CsCl-type CsI in Pm-3m | PBEsol | heat of formation -1.5 eV per atom; vs observed: formation enthalpy = -346.6 kJ/mol, or -1.796 eV/atom (298.15 K, evaluated thermochemical data)
karrooite (MgTi2O5) in Cmcm | HSEsol | heat of formation -3.2 eV per atom; vs observed: formation enthalpy = -2509 kJ/mol (298 K, NIST-JANAF thermochemical tables)